Computed values

When CaSnO3 (Pnma) is measured, the optical gap is 4.44 eV (at an unstated temperature). According to GW (G₀W₀@PBEsol), CaSnO$_{3}$ (#63) has a computed energy gap of 4.2 eV.
At the DFT-LDA level, Nb$_{5}$Ru (#123) (+0.8% strain applied along the [100] axis) shows a computed energy gap of 0.0 eV.
According to r2SCAN meta-GGA, Mg$_{2}$Hg$_{2}$S$_{3}$Se (#156) has a computed energy gap of 0.7 eV.
According to HISS, CdCaTe$_{2}$ (#123) has a computed energy gap of 0.0 eV.
According to HSE06 hybrid DFT, Hg$_{4}$Se$_{3}$S (#38) has a computed energy gap of 0.0 eV.
At the HSE06 hybrid DFT level, Lu$_{2}$O$_{2}$HF (#160) shows a computed energy gap of 5.6 eV.
At the DD-r2SCANH level, Zn$_{7}$S$_{3}$Te$_{4}$ (#44) (shear strain of +4.5% between the [001] and [100] directions) shows a computed energy gap of 1.7 eV.
According to HSE06 hybrid DFT, RbBr$_{2}$ (#139) has a computed energy gap of 3.3 eV.